| compound | symmetry | system | theory | remark | vacuum work function [eV] | experiment |
|---|---|---|---|---|---|---|
| hexagonal graphite (C) | - | two-dimensional structure, 2 layers | revTPSS | doubtful | 4.2 | C (graphene monolayer, P63/mmc): work function = 4.4 eV (monolayer, UPS) |
| HfTa2C3 | Immm | (001) surface, 9.6 Å film | DFT (r2SCAN) | - | 4.3 | - |
| HfSeTe | P3m1 | sheet, 3 layers | optB88-vdW | doubtful | 4.9 | - |
| 1T-TiSe2 | - | two-dimensional structure, 1 layer | PBE+D3(BJ) | - | 5.3 | - |